Simulation summary

Compound & Symmetry & System & Theory & Remark & ω$_{max}$(Γ) [cm⁻¹] & experiment \\
\hline
Hf2Ti2O & P4/mmm & - & r2SCAN meta-GGA & without LO-TO splitting & 471 & - \\
LaMgAuAg & R3m & - & DFT (PBEsol) & without LO-TO splitting & 244 & - \\
Tl$_{2}$MgSr & Fm$\bar{3}$m & - & DFT (PBEsol) & without LO-TO splitting & 138 & - \\
PdPt5Ag2 & Immm & +0.8% uniaxial strain along [001] & r2SCAN meta-GGA & without LO-TO splitting & 213 & - \\
GaAl4N2As3 & I-4m2 & - & PET-OMat-S (machine-learned potential) & without LO-TO splitting & 525 & - \\
VZrSe$_{2}$Te$_{2}$ & P2/m & - & r2SCAN+rVV10 & without LO-TO splitting & 254 & - \\
In2Ga2As3Sb & Amm2 & on the lattice of In2Ga2P3Sb & HSE06 hybrid DFT & without LO-TO splitting & 268 & - \\
ordered Cd$_{0.6}$Hg$_{0.4}$Te & R3m & - & DFT (PBEsol) & without LO-TO splitting & 154 & - \\
GeSe & Pmn2$_{1}$ & - & r2SCAN+rVV10 & without LO-TO splitting & 165 & GeSe (gamma, hexagonal layered, P63mc): highest zone-centre phonon = 269 cm⁻¹ (Raman spectroscopy) \\
MgCd2Se3 & Cmc21 & +2% biaxial strain in the (001) plane & DFT (PBEsol) & without LO-TO splitting & 264 & - \\
InAg$_{2}$ & Cmcm & under biaxial strain of -1.5% in the (001) plane & DFT (PBEsol) & doubtful: the k-mesh, or the interpolation on it, may be too coarse; without LO-TO splitting & 164 & - \\
Ga$_{6}$PtNiCo$_{4}$ & I4/mmm & - & DFT (PBEsol) & without LO-TO splitting & 284 & - \\
AgPt$_{2}$LaSi$_{2}$ & P$\bar{3}$m1 & - & MACE-MPA-0 (machine-learned potential) & without LO-TO splitting & 268 & - \\
LiAl2 & Fm-3m & - & HSE12+SOC & without LO-TO splitting & 482 & - \\
Cs3TaS2Se2 & Fmm2 & +1% biaxial strain in the (001) plane & MACE-MPA-0 (machine-learned potential) & without LO-TO splitting & 404 & - \\
AlTa$_{2}$C MAX phase & P6$_{3}$/mmc & under biaxial strain of -1.2% in the (10$\bar{1}$0) plane & PET-OMAD-S (machine-learned potential) & without LO-TO splitting & 709 & - \\
TiIr3 & Pm-3m & on the lattice of TiNi3 & BEEF-vdW & without LO-TO splitting & 342 & - \\
ScHAt$_{2}$ & P6$_{3}$/mmc & - & PET-MAD-S 1.6+D3(BJ) (machine-learned potential) & without LO-TO splitting & 851 & - \\
Zn$_{3}$Hg$_{4}$Se$_{2}$Te$_{5}$ & R3m & under biaxial strain of +0.8% in the (11$\bar{2}$0) plane & DFT (PBEsol) & without LO-TO splitting & 208 & - \\
ordered Cu$_{2}$Al$_{0.5}$Ga$_{0.5}$S$_{3}$ & Cm & under biaxial strain of +2.4% in the (001) plane & PET-OMAD-S (machine-learned potential) & without LO-TO splitting & 416 & - \\
PbCdSeTe & P3m1 & - & DFT (PBEsol) & without LO-TO splitting & 156 & - \\
YKTe$_{2}$ & P$\bar{3}$m1 & - & PET-OMat-S (machine-learned potential) & without LO-TO splitting & 182 & - \\
NiRh$_{4}$ & I4/m & at 2.5 GPa & HSE03 & without LO-TO splitting & 231 & - \\
RbNaZnO2 & C2/c & on the lattice of KNaZnO2 & r2SCAN meta-GGA & without LO-TO splitting & 541 & - \\